Formula; Symmetry; Case; Method; Remark; Result; experimental value
cubic perovskite YAlO3; No. 221; at 7.5 GPa; PBEsol; -; V/N 9.7 Å3/atom; YAlO3 (P63/mmc) at ambient pressure: volume = 12.34 Å³/atom (diffraction)
MoRu; P-6m2; -3.6% biaxial strain in the (0001) plane; r2SCAN; without LO-TO splitting; highest optical phonon frequency at Γ 145 1/cm; -